{"formula": "Ag3F7Hf", "sg": "Cm, monoclinic", "xc": "HSE06", "calculated widest DOS gap near the Fermi level EF [eV]": 3.940, "calculated HOMO-LUMO energy gap ΔEHL [eV]": 3.940, "Hill-averaged shear modulus GH [GPa]": 11.20, "aggregate Young's modulus Y (VRH) [GPa]": 30.86, "VRH Poisson's ratio": 0.377}
{"formula": "double perovskite cesium sodium lanthanum chloride", "case": "potassium at the sodium position, 1 in every 4 substituted", "xc": "HSE06+D3(BJ)", "calculated widest DOS gap near the Fermi level EF [eV]": 6.750, "calculated HOMO-LUMO energy gap ΔEHL [eV]": 6.750}
{"formula": "SnS2 (stannic sulfide)", "sg": "I41/amd, tetragonal", "case": "rhodium at the tin position, 1 in every 8 substituted", "xc": "r2SCAN", "calculated widest DOS gap near the Fermi level EF [eV]": 1.333, "calculated HOMO-LUMO energy gap ΔEHL [eV]": 0.000, "observed": "undoped SnS2 (CdI2 type, berndtite, P-3m1): band gap 2.2 eV"}
{"formula": "Ga7Te10", "sg": "R32", "case": "Ni substituting for Ga (site 1 of 3), 1 in 14", "xc": "r2SCAN", "calculated widest DOS gap near the Fermi level EF [eV]": 0.741, "calculated HOMO-LUMO energy gap ΔEHL [eV]": 0.000}
{"formula": "Lu2Ga2B4O11N", "sg": "P1", "xc": "HSE06", "calculated widest DOS gap near the Fermi level EF [eV]": 3.118, "calculated HOMO-LUMO energy gap ΔEHL [eV]": 3.118, "max. atomic spin moment ms [Bohr magnetons]": 0.505}
{"formula": "ordered Cd0.5Zn0.5O", "sg": "I-42d, tetragonal", "case": "neutral oxygen self-interstitial, supercell of 32 atoms", "xc": "N12-SX", "calculated widest DOS gap near the Fermi level EF [eV]": 1.751, "calculated HOMO-LUMO energy gap ΔEHL [eV]": 1.751}
{"formula": "SrS2 (strontium disulfide)", "sg": "C2/c, monoclinic", "case": "chlorine at the sulfur position, 1 in every 16 substituted", "xc": "PBEsol", "remark": "doubtful", "calculated widest DOS gap near the Fermi level EF [eV]": 0.379, "observed": "SrS2 (C2/c): band gap 2.47 eV (nanostructure, diffuse reflectance)"}
{"formula": "La2S3 (lanthanum(III) sulfide)", "sg": "C2/m, monoclinic", "case": "bismuth at the sulfur position (site 2 of 2), 16.7% Bi-doped", "xc": "PBEsol", "remark": "doubtful", "calculated widest DOS gap near the Fermi level EF [eV]": 0.550, "observed": "undoped La2S3 (phase not stated): band gap 3.0 eV"}
{"formula": "CaCl2-type platinic oxide", "xc": "HSE06", "calculated widest DOS gap near the Fermi level EF [eV]": 1.892, "calculated HOMO-LUMO energy gap ΔEHL [eV]": 1.892, "observed": "PtO2 (P-3m1): band gap 1.3 eV (film, optical)"}
{"formula": "Ba2CdF2Se2", "sg": "P-4m2, tetragonal", "xc": "DD-r2SCANH", "calculated widest DOS gap near the Fermi level EF [eV]": 3.691, "calculated HOMO-LUMO energy gap ΔEHL [eV]": 3.691}
{"formula": "Ag2In2Se6Si", "sg": "Cc, monoclinic", "xc": "HSE06", "calculated widest DOS gap near the Fermi level EF [eV]": 1.530, "calculated HOMO-LUMO energy gap ΔEHL [eV]": 1.530, "observed": "band gap 1.76 eV (100 K, optical absorption edge)"}
{"formula": "Cd5MgTe7Zn", "sg": "R3m, rhombohedral", "xc": "HSE06", "calculated widest DOS gap near the Fermi level EF [eV]": 1.649, "calculated HOMO-LUMO energy gap ΔEHL [eV]": 1.649}
{"formula": "InGa2Al5N8", "sg": "C222", "case": "neutral H interstitial, 32-atom cell", "xc": "MS2", "calculated widest DOS gap near the Fermi level EF [eV]": 2.523, "calculated HOMO-LUMO energy gap ΔEHL [eV]": 0.000}
{"formula": "Cu2KNaTe2", "sg": "P-3m1, trigonal", "xc": "LDA", "calculated widest DOS gap near the Fermi level EF [eV]": 0.561, "calculated HOMO-LUMO energy gap ΔEHL [eV]": 0.561}
{"formula": "Br13Cs6Li9S2", "sg": "P1, triclinic", "case": "middle pair", "xc": "HISS", "calculated widest DOS gap near the Fermi level EF [eV]": 4.101, "calculated HOMO-LUMO energy gap ΔEHL [eV]": 4.101}
{"formula": "fergusonite lutetium orthotantalate", "sg": "C2/c, monoclinic", "case": "cadmium at the lutetium position, 1 in every 4 substituted", "xc": "HSE06", "calculated widest DOS gap near the Fermi level EF [eV]": 4.934, "calculated HOMO-LUMO energy gap ΔEHL [eV]": 0.199, "total magnetic moment per cell [Bohr magnetons]": 1, "max. atomic spin moment ms [Bohr magnetons]": 0.298}
{"formula": "CdHg3MgTe5", "sg": "Cm, monoclinic", "case": "phosphorus at the tellurium position (next to 3 Cd and 1 Hg), 1 in every 15 substituted", "xc": "HSE06", "calculated widest DOS gap near the Fermi level EF [eV]": 0.560, "calculated HOMO-LUMO energy gap ΔEHL [eV]": 0.000}
{"formula": "AgC4N3 (silver(I) tricyanomethanide)", "sg": "Ima2, orthorhombic", "case": "arsenic at the carbon position (site 3 of 3), 1 in every 32 substituted", "xc": "DD-RSH-CAM", "remark": "doubtful", "calculated widest DOS gap near the Fermi level EF [eV]": 2.891}
{"formula": "La4O12Ti3", "sg": "R-3, rhombohedral", "xc": "optB88-vdW", "calculated widest DOS gap near the Fermi level EF [eV]": 3.058, "calculated HOMO-LUMO energy gap ΔEHL [eV]": 3.058, "observed": "band gap 3.9 eV (powder, diffuse reflectance)"}
{"formula": "Cd2MgSe6Zn3", "sg": "P3m1, trigonal", "case": "neutral cadmium monovacancy (site 2 of 2), supercell of 36 atoms", "xc": "PBEsol0", "calculated widest DOS gap near the Fermi level EF [eV]": 0.923, "calculated HOMO-LUMO energy gap ΔEHL [eV]": 0.000}
{"formula": "InNbO4", "sg": "P2/c", "case": "Ag substituting for In, 1 in 4", "xc": "r2SCAN", "calculated widest DOS gap near the Fermi level EF [eV]": 2.361, "calculated HOMO-LUMO energy gap ΔEHL [eV]": 0.494}
{"formula": "ordered PbS0.4Se0.6", "sg": "C2/m, monoclinic", "xc": "revTPSS", "calculated widest DOS gap near the Fermi level EF [eV]": 0.389, "calculated HOMO-LUMO energy gap ΔEHL [eV]": 0.389}
{"formula": "C3Si2Ti", "sg": "Cm, monoclinic", "case": "neutral carbon monovacancy (site 2 of 6), supercell of 48 atoms", "xc": "GW (G0W0 from HSE06)", "calculated widest DOS gap near the Fermi level EF [eV]": 0.852, "calculated HOMO-LUMO energy gap ΔEHL [eV]": 0.852}
{"formula": "Ag2BeGeSe4", "sg": "I-4, tetragonal", "case": "bismuth at the selenium position, 1 in every 16 substituted", "xc": "HSE06", "calculated widest DOS gap near the Fermi level EF [eV]": 0.688, "calculated HOMO-LUMO energy gap ΔEHL [eV]": 0.688, "total magnetic moment per cell [Bohr magnetons]": 1, "max. atomic spin moment ms [Bohr magnetons]": 0.215}